Computed values

r²SCAN predicts that Fe7Ni3 (space group P4/mmm) has a volume per atom of 11.5 Å³ per atom.
r²SCAN gives an interstitial N atom in Fe5SiB2 (space group I4/mcm) an interstitial nitrogen binding energy of -2.45 eV, a ΔV_rel(N_i) of 8.7 Å^3 and a net cell magnetic moment change ΔM for one added N atom of -0.65 μB.
r2SCAN+D4 predicts that Te2SeO7 (space group Pmn21) has a net spin moment of 0.00 μ_B/atom.
r²SCAN gives a neutral Mg vacancy defect in intermetallic CaMg2Bi2 (space group P-3m1) (Mg-rich conditions) a formation energy E_f of 1.86 eV.
r²SCAN gives Sc7WB24O48 (space group P1) a volume per atom of 11.3 Å³ per atom.
r2SCAN+rVV10, against HSE06's band edges predicts that an interstitial H atom in CdHg2Te2Se (space group Cmc21) has a formation energy of interstitial H⁺ with the Fermi level at the valence band maximum of 0.89 eV.
r²SCAN predicts that Pd2Zn5 (space group C2/c) has an incompressibility of 123 GPa.
r2SCAN, against HSE06's band edges predicts that a Zn atom occupying an Al lattice site in Al8SbAs7 (space group F-43m) has an acceptor ionization energy of 0.43 eV and an energy separation between the deepest defect level and the nearest band edge of 0.43 eV.
r2SCAN+rVV10 gives intermetallic RbNi2In9 (space group P6/mmm) an incompressibility of 54 GPa.
G₀W₀@r2SCAN predicts that sodium tungsten oxide (Na4WO5) (space group P-1) has a one-shot GW band gap of 5.98 eV.
Experiment gives Sn4Se3S (alloy, Pnma) a band gap of 0.94 eV (300 K). G₀W₀@r2SCAN predicts that Sn4Se3S (space group Pm) (start: r²SCAN) has a minimum over k of E_c(k) − E_v(k) in r2SCAN-based G0W0 of 1.74 eV and an offset of the smallest direct gap above the band gap in G0W0 starting from r2SCAN of 0.39 eV.
r²SCAN gives lead titanium oxide (Pb3TiO5) (space group P21) a r2SCAN-calculated ε_inf of 5.29.
r²SCAN predicts that intermetallic Pr2Ir3Al (space group R-3m) has a modulus of rigidity (G) of 59 GPa and an elastic modulus of 157 GPa.
r²SCAN predicts that the (012) surface of intermetallic TcNi2 (space group Immm) (ISPIN = 1) has a surface energy per unit area of 2.79 J/m².
HSE predicts that body-centered cubic SF6 has a theoretical bandgap of 8.58 eV.
r²SCAN gives the (101) surface of iron cobalt phosphide (FeCoP) (space group Pnma) a surface energy per unit area of 1.87 J/m².
r²SCAN predicts that gold thorium nitride (AuThN) (space group P4/nmm) has a modulus of rigidity (G) of 21 GPa and an elastic modulus of 59 GPa.
r2SCAN+rVV10 gives zirconium niobium boride (ZrNbB2) (space group Amm2) a ΔH_f of -0.80 eV per atom.
HSE gives MgNaBO3 (space group C2/c) a theoretical E_g (direct) of 5.66 eV.
In the lab, Ca3Al2O6 (Pm-3m) shows a volume of 13.43 Å³/atom (diffraction). r2SCAN+rVV10 predicts that calcium aluminum oxide (Ca3Al2O6) (space group R3) has a volume per atom of 13.6 Å³ per atom.
r²SCAN predicts that the (110) surface of holmium nickel silicide (Ho3Ni6Si2) (space group Im-3m) has a r2SCAN energy change on adsorption of NH3 without dissociation of -1.02 eV.
r2SCANh gives Ag3GeS4 (space group I-42m) a ΔH_f of -0.22 eV per atom.
r²SCAN predicts that the (10-11) surface of BaRu2O6 (space group P-31m) has an ionization potential (IP) of 5.38 eV.
r²SCAN gives Zr2CdIn (space group Cmmm) a net spin moment of 0.00 μ_B/atom.